Within AK13, orthorhombic InAl$_2$As$_3$ in Imm2, orthorhombic (ε$_{biax}$ = -1.2% in the (001) plane) is found to have a calculated E$_g$ (direct) of 2.287 eV. Within r2SCAN+D3(BJ)-ATM, rhombohedral In$_3$Ga$_3$AlP$_7$ in R3m, rhombohedral is found to have a calculated E$_g$ (direct) of 1.301 eV. tetragonal Ga$_6$AlN$_7$ in I$\bar{4}$m2, tetragonal was studied in GGA-PBEsol, where its calculated E$_g$ (direct) equals 1.952 eV. Within TPSS, tetragonal ScAlN$_2$ in P$\bar{4}$m2, tetragonal (under 4 GPa pressure) is found to have a calculated E$_g$ (direct) of 2.990 eV. cubic Rb$_2$LiSb in F$\bar{4}$3m, cubic was studied in DD-RSH-CAM, where its calculated E$_g$ (direct) equals 1.718 eV. 3R-MoSe$_2$ ([1$\bar{1}$00] axis strained uniaxially by +0.5%) was studied in HSE06+D3, where its calculated E$_g$ (direct) equals 1.989 eV, its energy difference ΔE with respect to the unstrained lattice equals 0.257 meV atom⁻¹ and its σ (uniaxial, tension positive) equals 0.894 GPa. In the lab, unstrained MoSe2 (2H, P63/mmc) shows a smallest direct gap of 1.69 eV (single crystal, 77 K, A exciton series limit, E perpendicular to c, exciton absorption series). hexagonal BaAgP in P$\bar{6}$m2, hexagonal ([0001] axis strained by -4.5%, remaining dimensions unchanged) was studied in M06, where its calculated E$_g$ (direct) equals 2.210 eV. Mg2SiO4 in Fd-3m (-3% uniaxial strain along [111]) was studied in DD-RSH-CAM, where its calculated E$_g$ (direct) equals 9.221 eV. As measured, unstrained Mg2SiO4 (forsterite, Pnma) has a band gap of 8.4 eV (single crystal). Within DFT-LDA, tetragonal OF$_2$ in I4$_1$/amd, tetragonal (under 1 GPa pressure) is found to have a calculated E$_g$ (direct) of 2.770 eV. monoclinic BiSAt in P2$_1$/m, monoclinic was studied in GGA-PBEsol, where its calculated E$_g$ (direct) equals 1.400 eV. triclinic InPS$_3$Se in P1, triclinic ([001] axis strained uniaxially by -3%) was studied in PBEsol+D3, where its calculated E$_g$ (direct) equals 2.170 eV. Within HSE, trigonal MgTlO$_6$I in P312, trigonal (under 4 GPa pressure) is found to have a calculated E$_g$ (direct) of 2.631 eV. Within rVV10, monoclinic ZrS$_3$ in P2$_1$/m, monoclinic ([100] axis strained uniaxially by +1%) is found to have a calculated E$_g$ (direct) of 1.236 eV. Measurements on unstrained ZrS3 (ZrSe3 type, P21/m) find a smallest direct gap of 2.57 eV (single crystal, E perpendicular to b, optical absorption). Within HISS, Pb5S4Te in R-3m is found to have a calculated E$_g$ (direct) of 1.007 eV. 3R β-CuCNS in R3m was studied in DD-r2SCANH, where its calculated E$_g$ (direct) equals 4.342 eV. In experiments on CuCNS (rhombohedral beta-CuCNS, R3m), the smallest direct gap is 3.84 eV (film, UV-vis absorption). Li2PbGeS4 in I-42m (+2.4% uniaxial strain along [001], other dimensions held) was studied in PBEsol+SOC, where its calculated E$_g$ (direct) equals 1.515 eV. Within HSE, orthorhombic Hg$_3$MoN$_4$ in Pmn2$_1$, orthorhombic is found to have a calculated E$_g$ (direct) of 1.336 eV. Within DD-r2SCANH, rhombohedral HgBe$_3$S$_3$Se in R3m, rhombohedral ([11$\bar{2}$0] axis strained uniaxially by +1%) is found to have a calculated E$_g$ (direct) of 2.648 eV. Within HSE, monoclinic Ba$_5$Te$_3$SSe in Cm, monoclinic (shear strain of +5.4% between the [001] and [010] directions) is found to have a calculated E$_g$ (direct) of 2.652 eV, an energy difference ΔE with respect to the unstrained lattice of 9.440 meV atom⁻¹ and a shear component of the stress tensor of 1.406 GPa. Within HSEsol+SOC, monoclinic ScBi$_3$Se$_4$Te$_2$ in Cm, monoclinic is found to have a calculated E$_g$ (direct) of 0.532 eV. Within r²SCAN, NaPt2Se3 in R-3m is found to have a calculated E$_g$ (direct) of 0.879 eV. LuAlNb2O8 in Cm was studied in HSE, where its calculated E$_g$ (direct) equals 5.038 eV. Within HSE, KAuI2 in P63/mmc is found to have a calculated E$_g$ (direct) of 4.103 eV. rhombohedral AsAt$_3$ in R$\bar{3}$, rhombohedral (under 6 GPa pressure) was studied in HSE06+D3, where its calculated E$_g$ (direct) equals 1.691 eV. Within HSE, monoclinic In$_2$C$_3$N$_6$ in C2/m, monoclinic is found to have a calculated E$_g$ (direct) of 2.614 eV. stannite Cu2ZnSiTe4 in I-42m (at 3 GPa) was studied in HSE, where its calculated E$_g$ (direct) equals 1.295 eV. In the lab, Cu2ZnSiTe4 (stannite, I-42m) at ambient pressure shows a band gap of 1.47 eV (300 K, direct). Within GGA-PBEsol, CsRhTe2 in R-3m is found to have a calculated E$_g$ (direct) of 0.518 eV. cubic Ca$_4$Ga$_6$O$_{13}$ in I$\bar{4}$3m, cubic was studied in HSE, where its calculated E$_g$ (direct) equals 4.902 eV. Within HSE06+D3, rhombohedral PtN$_2$O$_2$ in R$\bar{3}$m, rhombohedral (ε$_{biax}$ = +1.5% in the (0001) plane) is found to have a calculated E$_g$ (direct) of 3.872 eV, an energy difference ΔE with respect to the unstrained lattice of 4.876 meV atom⁻¹ and an average in-plane stress (σ$_{xx}$ + σ$_{yy}$)/2 (tensile > 0) of 4.021 GPa. trigonal W$_2$CrSe$_4$Te$_2$ in P3m1, trigonal was studied in HSE (remark: not the ground state; doubtful), where its calculated E$_g$ (direct) equals 1.195 eV. orthorhombic In$_2$Ga$_2$AsSb$_3$ in Pmm2, orthorhombic was studied in r2SCAN+D4+SOC (remark: doubtful: the gap is so narrow that the bands may be crossed or inverted), where its calculated E$_g$ (direct) equals 0.046 eV. zincblende MgSe (ε$_{biax}$ = +1.5% in the (111) plane) was studied in HSE, where its calculated E$_g$ (direct) equals 3.443 eV, its energy difference ΔE with respect to the unstrained lattice equals 3.211 meV atom⁻¹ and its average in-plane stress (σ$_{xx}$ + σ$_{yy}$)/2 (tensile > 0) equals 1.334 GPa. In experiments on unstrained MgSe (zincblende, F-43m), the band gap is 4.0 eV.